Computed values

[DFT-HSE06] NiSi (space group #59), +4.5% [010]/[100] shear strain: calculated energy gap = 0.00 eV [lab value: unstrained NiSi (Pnma): band gap = 0 eV (a metal, no gap)]
[MACE-MPA-0 (machine-learned potential)] zinc-blende CdS (space group #216) (remark: without LO-TO splitting): highest Γ-point phonon frequency = 207 1/cm [lab value: CdS (F-43m): highest zone-centre phonon = 246 cm⁻¹ (film, 4.1 nm, 100 K, in situ resonant Raman)]